| compound | symmetry | case | functional | result | experiment |
|---|---|---|---|---|---|
| cubic Sc$_2$PdAu intermetallic | Fm-3m, No. 225 | - | r²SCAN | heat of formation -0.88 eV per atom | - |
| rhombohedral silver zinc scandium selenide (AgZnScSe$_3$) | R3m, No. 160 | - | r²SCAN | heat of formation -1.11 eV per atom | - |
| zircon-type ScAsO$_4$ | I4$_1$/amd, No. 141 | - | HSE06 | calculated minimum direct energy gap 6.09 eV; calculated density 4.42 g cm⁻³; energy relative to the most stable decomposition products -114 meV/atom | - |
| rhombohedral ZnLi$_2$TeSe | R3m, No. 160 | - | DD-r2SCANH with spin-orbit coupling | minimum direct energy gap less the fundamental gap with the dielectric-dependent hybrid DD-r²SCANH 0.00 eV | - |
| rhombohedral RbGeBr$_3$ | R3c, No. 161 | - | r2SCAN, of the electrons alone, at long wavelengths | linear birefringence 0.055; real part of the refractive index 2.252 | - |
| monoclinic NbO$_5$P | P2$_1$/c, No. 14 | - | r²SCAN | net magnetization 0.00 μ_B/atom | - |
| tetragonal Ti$_2$TaAgCd intermetallic | I4mm, No. 107 | - | r²SCAN | calculated density 9.27 g cm⁻³; energy relative to the most stable decomposition products 31 meV/atom; cohesive energy (E$_{coh}$) 4.28 eV per atom; DOS at E$_F$ 0.83 per eV per atom | - |
| HgP2Se6Sn | P-1, No. 2 | - | DD-r2SCANH with spin-orbit coupling | minimum direct energy gap less the fundamental gap with the dielectric-dependent hybrid DD-r²SCANH 0.02 eV | - |
| tetragonal SnYTe$_2$Se$_2$ | P4/nmm, No. 129 | - | r2SCAN+rVV10 | planar-surface α$_s$ 48 %; negative of the ratio of the real to the imaginary part of the permittivity at 633 nm 0.00; R(633 nm) 40 %; daylight transmittance at a film thickness of 10 nm 33 %; polarization contrast in reflectance at 633 nm 15 points; second-highest principal plasma energy divided by the highest 1 | - |
| hexagonal Al$_4$SiC$_4$ | - | - | r²SCAN | V/N 11.2 Å³/atom | volume = 11.20 Å³/atom (298 K, diffraction) |
| In7LuP8S32 | I-4, No. 82 | - | HSE06 | calculated electronic band gap 3.33 eV | - |
| cubic yttrium selenide (Y$_3$Se$_4$) | Pm-3m, No. 221 | - | r2SCAN+rVV10, from the Fermi surface | ⟨ħω_p⟩ 3.73 eV | - |
| RbNa3Mg4F12 | R3 | - | r²SCAN | heat of formation -3.49 eV per atom | - |
| tetragonal copper aluminum tin phosphide (CuAlSn$_2$P$_4$) | I-42m, No. 121 | - | HSE06 | calculated minimum direct energy gap 1.28 eV; calculated density 4.25 g cm⁻³; energy relative to the most stable decomposition products 1 meV/atom | - |
| rhombohedral indium selenide (In$_3$Se$_4$) | R-3m, No. 166 | - | r2SCAN+rVV10 | spectral bandwidth of optical hyperbolicity 0.81 eV; CIE 1976 a,b chroma 8; color coordinate L* 60; a* value -3; b* -8; minimum plasma energy over polarizations 1.20 eV | - |
| tetragonal zirconium nitride (Zr$_2$N) | P4$_2$/mnm, No. 136 | - | r²SCAN | calculated density 6.74 g cm⁻³; energy relative to the most stable decomposition products -35 meV/atom; cohesive energy (E$_{coh}$) 6.76 eV per atom; DOS at E$_F$ 0.43 per eV per atom | - |
| monoclinic TlK$_2$SbO$_3$ | Cm, No. 8 | - | r²SCAN | heat of formation -1.40 eV per atom | - |
| delafossite CuRhO2 | R-3m | temperature: 300, grain: 20 | Boltzmann equation in PET-MAD, on a structure that the potential relaxed and DFT didn't | direction-averaged lattice thermal conductivity at 300 K from the phonon BTE with a machine-learning interatomic potential 50.77 W/(m K); lattice thermal conductivity along the most conductive direction at 300 K from the Boltzmann transport equation with a machine-learned potential 53.02 W/(m K); lattice contribution to the thermal conductivity at 300 K, minimized over direction (Boltzmann equation, ML interatomic potential) 49.64 W/(m K); lattice thermal conductivity anisotropy ratio κ$_{max}$/κ$_{min}$ at 300 K (BTE, machine-learned potential) 1.07; directionally averaged lattice thermal conductivity κ$_L$ of the isotopically pure crystal at 300 K from the phonon BTE with an ML potential 52.02 W/(m K); mean ratio of phonon linewidth to phonon frequency at 300 K from the Boltzmann equation with MLIP force constants 2.8 % | - |
| orthorhombic ordered Mg$_{0.5}$Zn$_{0.5}$As$_2$ | F222, No. 22 | - | r2SCAN, on the structure from HSE06 | r2SCAN electronic dielectric constant ε$_∞$ 11.10 | - |
| cubic BSb | F-43m, No. 216 | - | r²SCAN | net magnetization 0.00 μ_B/atom | - |
| Li2ZnGe | P63/mmc | - | r²SCAN | intrinsic (phonon-limited) resistivity along the easy transport direction at 300 K 20.21 μΩ-cm; ρ$_{max}$/ρ$_{min}$ over crystal directions 4.81; phonon-limited resistivity at 77 K from the Ziman formula (r2SCAN) 3.92 μΩ-cm; r2SCAN relative temperature coefficient of the electron-phonon resistivity, d(ln ρ)/dT, at 300 K 0.38 % per K; Drude momentum relaxation time at T = 300 K calculated with r²SCAN 24.1 fs; unscreened plasma frequency ω$_p$ from the r²SCAN functional 2.72 eV | - |
| tetragonal calcium osmium boride (CaOsB) | P4/nmm, No. 129 | - | PBEsol with the coupling to phonons | Sommerfeld coefficient 7.51 mJ/(mol K²) | - |
| hexagonal YPtAl intermetallic | P-62m, No. 189 | - | r2SCAN, for the best-conducting or the mean polarisation | first plasmon energy E$_p$ (best-conducting or mean polarisation) 14.66 eV | - |
| monoclinic potassium zirconium fluoride (K$_2$ZrF$_6$) | C2/c, No. 15 | - | r2SCAN, of the electrons alone, at long wavelengths | real part of the refractive index 1.500; linear birefringence 0.031 | refractive index = 1.465 (monoclinic, at 589 nm, single value listed for a biaxial crystal) |
| rhombohedral Be$_2$SiO$_4$ | R-3, No. 148 | - | r²SCAN | calculated density 2.97 g cm⁻³; energy relative to the most stable decomposition products -15 meV/atom; cohesive energy (E$_{coh}$) 6.39 eV per atom | density = 3 g/cm³ (phenacite) |
| orthorhombic LaCs$_2$I$_3$Br$_2$ | Cmcm, No. 63 | - | r²SCAN | heat of formation -1.89 eV per atom | - |
| orthorhombic MgIn$_2$ intermetallic | Pnma, No. 62 | - | r²SCAN | net magnetization 0.00 μ_B/atom | - |
| tetragonal aluminum tantalum oxide (AlTaO$_4$) | I4$_1$md, No. 109 | - | DD-r2SCANH with spin-orbit coupling | calculated electronic band gap 5.25 eV | - |
| cubic Sc$_2$Ge$_2$O$_7$ | Fd-3m, No. 227 | - | r²SCAN | net magnetization 0.00 μ_B/atom | - |
| trigonal Ti$_2$Mg$_5$Si$_2$C | P-3m1, No. 164 | - | r²SCAN | V/N 17.5 Å³/atom | - |
| monoclinic KGeSiH | P2$_1$/m, No. 11 | - | r²SCAN | calculated density 2.81 g cm⁻³; cohesive energy (E$_{coh}$) 3.09 eV per atom | - |
| rhombohedral titanium niobium oxide (TiNb$_3$O$_6$) | R-3, No. 148 | - | r2SCAN+U, harmonic | centroid of the r2SCAN+U phonon DOS 368 1/cm; highest lattice vibrational frequency from r2SCAN with a Hubbard U correction 752 1/cm; zero-point energy (r2SCAN+U) 68.5 meV/atom | - |